{"compound": "TaNb₂CN₂", "space_group": "Immm", "system": "uniaxial strain ∥ [010]: +1.5%", "method": "PBEsol", "density of states within about 0.2 eV of the Fermi level [states/eV per atom]": 0.436, "energy relative to the unstrained cell [meV/atom]": 5.051, "uniaxial stress, positive in tension [GPa]": 9.835}
{"compound": "LaSb₂As₃", "space_group": "P6̄m2", "system": "+1.5% (101̄0) biaxial strain", "method": "PBE", "energy relative to the unstrained cell [meV/atom]": 3.680, "mean in-plane stress, positive in tension [GPa]": 1.493}
{"compound": "beta-FeB", "space_group": "Pnma", "method": "WC", "density of states within about 0.2 eV of the Fermi level [states/eV per atom]": 0.792, "spin polarisation near the Fermi level [%]": -74.22, "largest spin moment on one atom [μB]": 1.208, "experimental value": "ordered moment = 1.1 μB (for Fe, 4 K, magnetisation)"}
{"compound": "ordered Ga₀.₅Al₀.₅", "space_group": "R3̄m", "method": "PBEsol", "volume [Å³/atom]": 16.9}
{"compound": "ScNbO₂", "space_group": "R3̄m", "method": "MACE-MPA-0 (machine-learned potential)", "shear modulus (Hill average) [GPa]": 95.82, "Young's modulus (Hill average) [GPa]": 257.0, "elastic constant C11 [GPa]": 376.7, "elastic constant C12 [GPa]": 204.5, "elastic constant C13 [GPa]": 216.9, "elastic constant C33 [GPa]": 402.4}
{"compound": "HfZrO4", "space_group": "P-4m2", "method": "r2SCAN", "lowest optical phonon at the zone centre (negative if imaginary) [cm⁻¹]": 78.25, "mean electronic relative permittivity": 4.902, "long-wavelength refractive index (mean over directions)": 2.214, "birefringence (extraordinary less ordinary index)": -0.120}
{"compound": "eta-carbide Ti₃NiAl₂C", "method": "PBE", "volume [Å³/atom]": 13.4}
{"compound": "AlB₂N₂As", "space_group": "Cm", "method": "PBEsol", "mean electron mass [m_e]": 0.47}
{"compound": "α-CuInSe₂", "system": "+1% (001) biaxial strain", "method": "PET-OMat-S (machine-learned potential)", "energy relative to the unstrained cell [meV/atom]": 0.829, "mean in-plane stress, positive in tension [GPa]": 0.521}
{"compound": "WSn₃Te₈", "space_group": "P6̄m2", "method": "r2SCAN", "density of states within about 0.4 eV of the Fermi level [states/eV per atom]": 0.531}
{"compound": "Ba₂O₃", "space_group": "I4₁md", "method": "MACE-MPA-0 (machine-learned potential)", "remark": "without LO-TO splitting", "top optical phonon [cm-1]": 833}
{"compound": "Janus SnSSe", "space_group": "P3m1", "method": "LDA", "bulk modulus [GPa]": 44}
{"compound": "RuPBr", "space_group": "P6̄m2", "system": "under 0.5 GPa", "method": "LDA", "density of states within about 0.2 eV of the Fermi level [states/eV per atom]": 1.030, "spin polarisation near the Fermi level [%]": -16.68, "largest spin moment on one atom [μB]": 1.405}
{"compound": "ordered Ta₀.₄Nb₀.₆N", "space_group": "P6̄m2", "method": "PET-OMat-S (machine-learned potential)", "bulk modulus [GPa]": 329}
{"compound": "ordered Sn₀.₂₅Ge₀.₂₅Si₀.₅O₂", "space_group": "Imm2", "system": "-1.2% (100) biaxial strain", "method": "SevenNet-l3i5 (machine-learned potential)", "energy relative to the unstrained cell [meV/atom]": 5.170, "mean in-plane stress, positive in tension [GPa]": -7.373}
{"compound": "Hf₄BNS₂", "space_group": "P3̄m1", "method": "PBEsol", "volume [Å³/atom]": 14.6}
{"compound": "TiNb₂Mo₅", "space_group": "Cm", "method": "MACE-MPA-0 (machine-learned potential)", "energy of formation [eV/atom]": -0.10}
{"compound": "PbGeSeTe", "space_group": "R3m", "method": "PBEsol", "hole mass (harmonic mean over directions) [m_e]": 0.113}
{"compound": "RuWCN", "space_group": "Pmm2", "method": "PBEsol", "energy of formation [eV/atom]": 0.16}
{"compound": "Co₁₀Pd₅Ni", "space_group": "Pm", "system": "uniaxial strain ∥ [001]: +2%", "method": "PBEsol", "net moment [μB/atom]": 1.28}
{"compound": "Ge₂V₂Te₅", "space_group": "P3̄m1", "method": "LDA", "density of states within about 0.2 eV of the Fermi level [states/eV per atom]": 0.821, "spin polarisation near the Fermi level [%]": 95.69, "largest spin moment on one atom [μB]": 2.436}
{"compound": "CsCl-type CuZr", "method": "rSCAN", "calculated band gap [eV]": 0.00}
{"compound": "GeSi2O6", "space_group": "C222", "system": "+3% uniaxial strain along [001]", "method": "HSE06@PBE", "calculated band gap [eV]": 6.60}
{"compound": "SnPbSSe", "system": "freestanding sheet", "method": "HSE06", "remark": "doubtful", "ionization energy [eV]": 3.80}
{"compound": "WTe₂", "system": "freestanding sheet, in-plane uniaxial ε = +1.6%, ⊥ shortest lattice translation, other dimensions kept constant", "method": "RPBE", "ionization energy [eV]": 4.59}
{"compound": "olivine-type MgAl₂S₄", "system": "+0.75% (010) biaxial strain", "method": "PBEsol", "lattice constant a [Å]": 12.57, "lattice constant b [Å]": 7.157, "lattice constant c [Å]": 5.953, "density [g/cm³]": 2.560, "mean distance to the nearest neighbour [Å]": 2.324, "shortest distance from S to its first shell of neighbours [Å]": 2.244, "experimental value": "MgAl2S4 (Pnma): a = 12.511, b = 7.22, c = 5.921 Å (diffraction, on the paper's own axes)"}
{"compound": "LiI", "space_group": "Fm-3m", "method": "LDA", "volume [Å³/atom]": 24.7, "experimental value": "volume = 27.00 Å³/atom (diffraction)"}
{"compound": "Sc3AlN4", "space_group": "C2/m", "method": "r2SCAN", "mean electron mass [m_e]": 0.33}
{"compound": "TiNb4CN4", "space_group": "C2/m", "system": "+1% uniaxial strain along [100]", "method": "LDA", "volume [Å³/atom]": 10.3}
{"compound": "NbNBr", "space_group": "Pmn21", "method": "SevenNet-0 (machine-learned potential)", "volume [Å³/atom]": 24.9}
{"compound": "B31 NiSi", "method": "LDA", "remark": "doubtful: it includes the strain energy of another functional's geometry", "energy of formation [eV/atom]": -0.60, "experimental value": "formation enthalpy = -20.6 kcal/mol, or -0.447 eV/atom (298 K)"}
{"compound": "PbZnS₂", "space_group": "R3̄m", "method": "PBEsol", "lattice constant a [Å]": 3.823, "lattice constant c [Å]": 19.29, "density [g/cm³]": 6.869, "mean distance to the nearest neighbour [Å]": 2.654}